According to RPA@r2SCAN, Pd<sub>4</sub>Au [I4/mmm] has a formation enthalpy of -0.02 eV per atom.
At the HSE level, GaIrTiSr [F-43m] shows an electron effective mass m* of 0.87 m₀.
According to GGA-PBEsol, Cd<sub>2</sub>PbK<sub>2</sub>Te<sub>4</sub> [C2/m] (+2% uniaxial strain along [100]) has a tension-positive uniaxial stress of 0.761 GPa.
According to PBEsol+D3(BJ), Na3Ba2SrAsSb2 [Amm2] (remark: doubtful: it includes the strain energy of another functional's geometry) has a formation enthalpy of -0.87 eV per atom.
At the rev-vdW-DF2 level, ZrSeTe [P3m1] (-1.2% biaxial strain in the (0001) plane) shows a volume per atom of 26.9 Å^3/atom.
According to GGA-PBEsol, ZnPd<sub>3</sub>O<sub>6</sub> [Cmmm] (-1% uniaxial strain along [010]) has an absorption edge at α = 10 μm⁻¹ of 1.322 eV, a reflectance R at λ = 589 nm of 47.41 %, a refractive index n (λ = 589 nm) of 3.762, an extinction coefficient k at 589 nm of 2.437, a refractive index n (λ = 193 nm) of 1.398 and an extinction coefficient k at 193 nm of 1.635.
At the HSE level, Ga<sub>2</sub>Au<sub>5</sub>Ca [Immm] (on the lattice of CaAu5Si2) shows a density of states N(E) averaged over approximately E<sub>F</sub> ± 0.2 eV of 0.376 states/eV per atom.
At the HSE level, hafnium pentatelluride [Cmcm] (on the lattice of CrTe5) shows a density of states N(E) averaged over approximately E<sub>F</sub> ± 0.4 eV of 0.104 states/eV per atom.
At the GGA-PBEsol level, Al<sub>3</sub>AgCu<sub>3</sub> [P1] (P1 order with 50% unlike pairs) shows a volume per atom of 13.6 Å^3/atom.
According to HSE, Al<sub>2</sub>NiB<sub>2</sub> [P4/mbm] has a frequency of the lowest Γ-point optical mode (negative values denote imaginary frequencies) of 184.2 1/cm.
At the GGA-PBEsol level, 51R-silicon carbide [R3m] shows a computed minimum direct band gap of 2.981 eV. In experiments on SiC (cubic, F-43m), the smallest direct gap is 6.0 eV (300 K).
According to r²SCAN, CH<sub>5</sub>NO<sub>2</sub> [Pc] (at 4 GPa) has a computed electronic band gap of 4.69 eV.
According to PBEsol+SOC, Ag<sub>4</sub>TiSc [P4/mmm] (on the lattice of ScTiCu4) has a density of states N(E) averaged over approximately E<sub>F</sub> ± 0.2 eV of 0.389 states/eV per atom, a maximum site-projected spin moment of 0.328 μB and a magnitude of the largest atomic orbital magnetic moment of 0.015 μB.
At the DFT-LDA level, AlSe2 [P63/mmc] shows a computed electronic band gap of 0.00 eV.
At the r²SCAN level, WVTa<sub>4</sub> [C2/m] (+2.25% shear strain between [010] and [001]) shows a mean nearest-neighbour distance of 2.738 Å, a shortest center-to-vertex distance in the Ta coordination polyhedron of 2.736 Å and a first-shell Ta bond distance (max.) of 3.342 Å.
At the WC level, hexagonal C40 titanium disilicide shows a volume per atom of 14.0 Å^3/atom. When TiSi2 (Fddd) is measured, the volume is 14.14 Å³/atom (diffraction).